Simulation summary

Compound; Symmetry; System; Functional; Remark; Result; experimental value
loellingite iron diarsenide(100) surface; -; 13.1 Å thick; DFT-r2SCAN; -; work function 4.87 eV; -
rock-salt rubidium iodide; Fm-3m, no. 225; neutral I vacancy (V_{I}), supercell size: 32 atoms, chemical potential limit: I-rich; DFT-PBE; -; ΔEf 3.62 eV; -
MgSc2S4; Fd-3m; -; DFT-r2SCAN; -; unit-cell parameter a 10.66 Å; a = 10.63 Å (spinel)
YScGaN3; P3m1; C substituting for N (next to 3 Ga and 3 Y), under -3% of biaxial strain in the (0001) plane, 1 in 12; MACE-MPA-0 (machine-learned potential); -; ΔE_sub 2.83 eV; -
α-cristobalite SiO2; P41212; Ga substituting for Si, 1 in 8; DFT-PBE; -; "total magnetic moment per cell 0.998 μB; maximum local spin moment 0.122 μB"; -
orthorhombic NbTaLi2O6; Amm2, no. 38; -; DFT (LDA); -; reciprocal of the direction-averaged inverse hole effective mass 3.175 m0; -
CdAgLi2; -; film with its surfaces parallel to the (100) planes, approx. thickness: 11 Å, orientation: {110} (parent cubic basis); DFT-PBE; -; work function 3.45 eV; -
BiInBr6; -; 2D form; PBE+D3; -; valence band maximum below the vacuum level 7.12 eV; -
rhombohedral ZnCrTe2; R-3m, no. 166; -; DFT (LDA); not the ground state; net spin moment 0.81 μB/atom; -
ScInAlN3; P-3m1; neutral In vacancy (site 2 of 2), 48-atom cell; rSCAN; -; "computed largest gap near EF 2.138 eV; computed energy gap between occupied and unoccupied states 0.000 eV"; -
aluminum arsenide; -; film with its surfaces parallel to the (11-20) planes, t ≈ 9 Å, outermost As atoms replaced with P; DFT-PBEsol; -; work function 5.22 eV; -
Ba2ZnWO6; Fm-3m; neutral Ba vacancy, 40-atom cell; DFT-r2SCAN; -; "mean radial shift ⟨Δr⟩ of the defect's first neighbours (negative if inward) 0.056 Å; greatest distance moved by any host atom 0.080 Å"; -
orthorhombic Ti2ZrHfN4; Pmmm, no. 47; neutral Hf on the Zr site (Hf_{Zr}), vs. pure elements, 32 atoms/cell; DFT-PBEsol; -; ΔEf -0.05 eV; -
monoclinic Ga4Te2SeS; Cm, no. 8; -; r2SCAN+D3(BJ); -; mean atomic volume 26.6 Å3/atom; -
monoclinic SnSi2O6; C2, no. 5; Ga substitutional on Sn (Ga_{Sn}), 1 of 4 replaced; PBE+D3(BJ); -; "total magnetic moment per cell 1 μB; maximum local spin moment 0.095 μB"; -
orthorhombic Sc5Y3N8; Cmm2, no. 35; C substitutional on N (C_{N}) (site 4 of 4), 6.25% C doping; DFT (LDA); -; "unit-cell parameter a 6.481 Å; unit-cell edge length b 9.230 Å; unit cell dimension c 6.515 Å; average distance from the dopant site to its 6 nearest neighbors 2.335 Å; ΔV_atom/V_atom 0.702 %"; -
cubic Ti3Ta; Fm-3m, no. 225; -; DFT-PBEsol; doubtful: it includes the strain energy of another functional's geometry; ΔE_mix vs. Im-3m Ta and Im-3m Ti 12.61 meV/atom; -
trigonal AlGa2In3As6; P3m1, no. 156; neutral In vacancy (V_{In}) (site 3 of 3), 36-atom supercell; DFT-r2SCAN; doubtful; "total magnetic moment per cell 0.235 μB; maximum local spin moment 0.058 μB"; -
orthorhombic PdCo(100) surface; Pmmn, no. 59; 7.9 Å thick; DFT (LDA); -; work function 4.62 eV; -
vacancy-ordered double perovskite cesium hexabromoplatinate; -; -; PBE0@PBE; -; computed lowest direct band-gap energy E_dir 3.082 eV; optical gap 1.88 eV (powder)
orthorhombic iron monoboride; Cmcm, no. 63; -; DFT-PBEsol; -; "density of states within about 0.2 eV of the Fermi energy 0.800 states/eV per atom; Fermi velocity averaged over the Fermi surface 2.509 10⁵ m/s; spin polarization around the Fermi energy -54.88 %; maximum local spin moment 1.187 μB"; FeB (Pnma): ordered moment 1.1 μB (for Fe, 4 K, magnetisation)
FeCoB; Ima2; (010) surface, 10.1 Å film; PET-OMat-S (machine-learned potential); -; surface energy per unit area 3.22 J/m²; -
CoNiCu; Imm2; (010) surface, 8.8 Å film; DFT-r2SCAN; doubtful: it includes the strain energy of another functional's geometry; surface energy per unit area 2.11 J/m²; -
rhombohedral ZrHfN2I2; R3m, no. 160; 2D form, 3-layer slab; PBE+D3(BJ); -; "⟨dNN⟩ 2.450 Å; thickness between the outermost atoms 27.76 Å; average interlayer spacing 10.40 Å"; -
orthorhombic Nb2Ta; Fmmm, no. 69; -; DFT-PBE; -; minimum optical phonon frequency ω_min at the Γ point (imaginary modes negative) 94.20 cm^-1; -
tetragonal Bi3Sr2K5; I4/mmm, no. 139; -; PET-OMat-S (machine-learned potential); -; elastic stiffness c44 8.73 GPa; -
antifluorite Li2Se; Fm-3m; (111) surface, 6.9 Å film; SCAN; -; surface energy per unit area 0.35 J/m²; -
ScGaAlN3; Imm2; (010) surface, 4.4 Å film; DFT-HSE06; -; EA 2.08 eV; -
tetragonal PbSnTe2; P4/mmm, no. 123; -; DFT-PBEsol; -; bulk modulus 48 GPa; -
orthorhombic Ta2ZrC3; Pmmn, no. 59; neutral Ta vacancy (V_{Ta}) (site 1 of 2), 24-atom supercell; DFT-r2SCAN; -; density of states within about 0.4 eV of the Fermi energy 0.234 states/eV per atom; -
cubic CoMnTi2; Fm-3m, no. 225; -; DFT-PBEsol; -; unit-cell parameter a 5.857 Å; -
CdSn5O6; Pmm2; Bi substituting for Sn (site 2 of 3), 1 in 10; PBE+D3; -; ΔE_sub 1.03 eV; -